Computed values

1. half-Heusler ScAuPb: PET-MAD-S 1.6 (machine-learned potential) Hill-averaged shear modulus G$_H$ 33.03 GPa, Young's modulus (Voigt–Reuss–Hill average) 87.41 GPa, elastic stiffness c11 116.3 GPa, elastic stiffness c12 65.42 GPa, elastic stiffness c44 39.31 GPa, Poisson's ratio (Voigt–Reuss–Hill average) 0.323
2. monoclinic Ti$_2$V$_2$N$_3$ (C2/m, no. 12): SOGGA V/N 9.9 Å^3/atom
3. hexagonal Ru$_3$Zn (P$\bar{6}$m2, no. 187): GGA-PBEsol formation energy -0.01 eV atom⁻¹
4. Mg4TaNbN6 (Cm): r²SCAN mass density 4.785 g/cc, nearest-neighbor distance averaged over all atoms 1.975 angstrom, unit-cell edge length a 5.953 angstrom, b 10.13 angstrom, c 5.240 angstrom, β (conventional cell) 90.02 deg
5. rhombohedral In$_4$GaP$_3$Sb$_2$ (R3m, no. 160), at 4 GPa: GGA-PBEsol (remark: without LO-TO splitting) highest-frequency Γ mode without LO–TO splitting 338 cm-1
6. hexagonal KCaAt$_3$ (P6$_3$/mmc, no. 194): r²SCAN mass density 4.774 g/cc, nearest-neighbor distance averaged over all atoms 3.426 angstrom, unit-cell edge length a 8.604 angstrom, c 7.695 angstrom, mean K-site bond distance (CN = 12) 4.419 angstrom
7. tetragonal TaNbRu$_4$Ir$_2$ (I4/mmm, no. 139): GGA-PBEsol frequency of the lowest Γ-point optical mode (negative values denote imaginary frequencies) 95.22 cm-1
8. Be3Cd2STe4 (Cm): HSE mass density 5.287 g/cc, nearest-neighbor distance averaged over all atoms 2.413 angstrom, unit-cell edge length a 21.48 angstrom, b 4.070 angstrom, c 5.903 angstrom, β (conventional cell) 104.8 deg
9. Sc2S2Te (Immm), +4.5% biaxial strain in the (100) plane: r²SCAN distance from sulfur to the furthest atom in its first coordination sphere 2.696 angstrom, strain perpendicular to the (100) plane -2.102 %
10. orthorhombic aluminium telluride (Imm2, no. 44): GGA-PBEsol (remark: doubtful: two programs disagree under PBEsol) theoretical E$_g$ 0.85 eV; vs experiment: Al2Te3 (phase not stated): band gap = 2.4 eV
11. IrCo (Fddd): GGA-PBEsol (remark: doubtful: it relaxed to a cell whose proportions differ from the given one's by over 8%) near-Fermi-level density of states (DOS, window half-width ≈ 0.4 eV) 1.276 states/eV per atom, spin polarisation in the vicinity of the Fermi level -14.83 %, largest atomic spin magnetic moment 0.860 Bohr magnetons
12. CsCl-type NiMn, +3% uniaxial strain along [001]: LAK V/N 13.3 Å^3/atom; vs experiment: unstrained NiMn (Pm-3m): volume = 13.23 Å³/atom (diffraction)
13. rhombohedral SrCu$_2$Al (R$\bar{3}$m, no. 166): r²SCAN frequency of the lowest Γ-point optical mode (negative values denote imaginary frequencies) 74.59 cm-1
14. rhombohedral SrBaSSe (R3m, no. 160): optB88-vdW theoretical E$_g$ 2.10 eV
15. monoclinic Sr$_2$ZnAsSb (P2$_1$/m, no. 11): MACE-MPA-0 (machine-learned potential) Hill-averaged shear modulus G$_H$ 15.75 GPa, Young's modulus (Voigt–Reuss–Hill average) 40.18 GPa, highest Γ-point phonon frequency of the simulation cell 247.2 cm-1, Poisson's ratio (Voigt–Reuss–Hill average) 0.275, polycrystalline longitudinal sound velocity 3.331 km s⁻¹, polycrystalline transverse sound velocity 1.855 km s⁻¹
16. rhombohedral SbCrO$_3$ (R3c, no. 161): SOGGA11 largest atomic spin magnetic moment 2.652 Bohr magnetons